DFT results

* YNiGe2 (Cmcm): DFT-r2SCAN mass per unit volume 6.91 g/cm³, energy above the lowest-energy combination of other phases -16 meV/atom, cohesive energy per atom 4.88 eV per atom, density of states at the Fermi energy 0.39 per eV per atom
* SmPdSn (210) (Pnma): DFT-r2SCAN γ_surf 1.13 J m⁻²
* Ti3O4F (110) (C2/m): DFT-r2SCAN IP 3.80 eV
* D023 HfAl3 (114): DFT-r2SCAN WF 4.33 eV
* Cs2MnO4 (001) (Pnma): r2SCAN+U adsorption energy of H2O at a cation site -0.62 eV, adsorption energy of NH3 at a cation site -0.40 eV, cation-site adsorption energy of H2O relative to that of NH3 -0.22 eV
* Hf4ZrMnSb2 (100) (I4/mcm): DFT-r2SCAN γ_surf 1.27 J m⁻²
* CdSe2O5 (C2/c): DFT-r2SCAN volume 15.2 Å³/atom [lab value: volume = 14.89 Å³/atom (298 K, diffraction)]
* YMoO3 (Pnma): r2SCAN+U net magnetic moment μ 0.00 Bohr magnetons per atom
* Sc2AsS (10-14) (R-3m): DFT-r2SCAN (remark: on (10−14), next to Sc) H2 dissociation barrier relative to the adsorbed molecule at the r2SCAN level 1.59 eV, r2SCAN activation energy for H2 dissociation from the gas phase 1.41 eV, r2SCAN dissociative adsorption energy of H2 (adjacent fragments) 1.06 eV, DFT-r2SCAN transition-state energy for bond cleavage in H2 1.41 eV
* Ca7Ge6 (Pnma): DFT-r2SCAN volume 25.6 Å³/atom [lab value: volume = 25.75 Å³/atom (diffraction)]
* LiGdCuTe4 (P4/nmm): r2SCAN+rVV10 mass per unit volume 6.71 g/cm³, energy above the lowest-energy combination of other phases 49 meV/atom, cohesive energy per atom 3.71 eV per atom, density of states at the Fermi energy 0.22 per eV per atom
* Y3Fe4GaO12 (I-42d): r2SCAN+U shear modulus G 79 GPa, Young modulus 205 GPa
* Co2AlSi (331) (Fm-3m): DFT-r2SCAN WF 4.56 eV
* CuSn2As3 (13-1) (Cc): RPBE γ_surf 0.43 J m⁻²
* GdMgPt (P-62m): DFT-r2SCAN bulk modulus 88 GPa
* Ba3(BO3)As (P63/mmc): HSEsol net magnetic moment μ 0.00 Bohr magnetons per atom
* Ca2Ti2O5Cl2 (I4/mmm): DFT-HSE06 calculated band gap 3.69 eV
* Sr24HoIr7O48 (P-1): DFT-r2SCAN volume 14.3 Å³/atom
* YCu6In6 (Immm): DFT-r2SCAN net magnetic moment μ 0.00 Bohr magnetons per atom
* Ca2CuZn2P3 (P63/mmc): DFT-HSE06 net magnetic moment μ 0.00 Bohr magnetons per atom
* PbSnTe2 (P4/mmm), Zn at an interstitial site: r2SCAN+rVV10, against HSE06's band edges donor transition level below the conduction band minimum 0.04 eV, deepest defect transition level, from the nearer of the VBM and CBM 0.04 eV
* TlDySe2 (R-3m): r2SCANh (remark: 4f levels left out) calculated band gap 1.97 eV
* W2CoB2 (112) (Immm): RPBE RPBE ΔE_ads(*N) -1.01 eV
* Ag2HgSnSeS3 (P1): DFT-HSE06 calculated minimum direct energy gap 1.01 eV, mass per unit volume 5.72 g/cm³, energy above the lowest-energy combination of other phases 0 meV/atom